Computed values

LaYFe2CGe2 [Cm] by PET-OMat-S (machine-learned potential) -> incompressibility 97 GPa
Gd3Ni2Au [Pnma] by PBE+U -> largest single-site spin moment (m_max) 6.990 μB
Fe2Co3Zn [P-3m1] by MACE-MPA-0 (machine-learned potential) -> incompressibility 197 GPa
Mg3Zn3Se5Te [P3m1], in the Cd3Zn3Se5Te lattice by SCAN0 -> computed lowest direct bandgap 2.551 eV, median energy of optical excitations 7.257 eV
HgCr2O4 (mercury chromite) [I4_1/amd] by HLE17 -> largest single-site spin moment (m_max) 3.026 μB [lab value: HgCr2O4 (Fd-3m): ordered moment = 1.74 μB (for Cr, assuming a single magnetic phase, at a low temperature, by neutron diffraction, on a polycrystal)]
MgCo2AsP [Cm] by PET-OMat-S (machine-learned potential) -> arithmetic mean of the Voigt and Reuss shear moduli 40.91 GPa, isotropic Young's modulus in the Voigt–Reuss–Hill (VRH) scheme 110.5 GPa, ω_max(Γ) of the simulation cell 454.4 cm^-1, energy per atom referenced to the I4mm atomic arrangement 1.242 meV/atom, ν_VRH 0.351, polycrystalline longitudinal elastic wave velocity vl 5.536 km s⁻¹
Ba2ZnO3 [Immm], +2% uniaxial strain parallel to [100] by DFT-HSE06 -> electron band mass 0.62 m_0
Na2SiN2 [C2/m], in the Na2CN2 lattice by MGGAC -> computed lowest direct bandgap 2.264 eV
ZnMnSi [P4/nmm] by MS2 (remark: not the ground state) -> mean density of states in a window of roughly ±0.2 eV centred on EF 0.488 states/eV per atom, spin polarization near the Fermi level -22.07 %, largest single-site spin moment (m_max) 2.118 μB
V7Sn [I4/mmm] by DFT-HSE06 -> formation energy per atom -0.10 eV per atom
BiVSe4 [Pnna], in the BiTaSe4 lattice by DFT-HSE06 -> largest single-site spin moment (m_max) 1.707 μB
Ag3Cu2F7 [I4/mmm], under 16 GPa pressure by DFT-PBEsol -> cell volume per atom 11.2 Å³/atom
Hf2GaN [P63/mmc] by DFT-PBEsol -> stiffness matrix element C33 276.3 GPa, stiffness matrix element C44 124.3 GPa, ν_VRH 0.239, polycrystalline longitudinal elastic wave velocity vl 5.111 km s⁻¹, transverse elastic wave velocity in the polycrystal 2.992 km s⁻¹, θD^el 399.4 K
HfW2 [P6_3/mmc] by DFT-PBEsol -> stiffness matrix element C33 369.0 GPa, stiffness matrix element C44 78.22 GPa, ν_VRH 0.323, polycrystalline longitudinal elastic wave velocity vl 4.610 km s⁻¹, transverse elastic wave velocity in the polycrystal 2.359 km s⁻¹, θD^el 300.7 K
CdInAsS [R3m] by DFT-PBEsol -> lowest zone-centre optic mode frequency (negative when imaginary) 41.34 cm^-1
Sn2H2Cl4 [P2_1/c], under 2 GPa pressure by TM -> electron band mass 1.23 m_0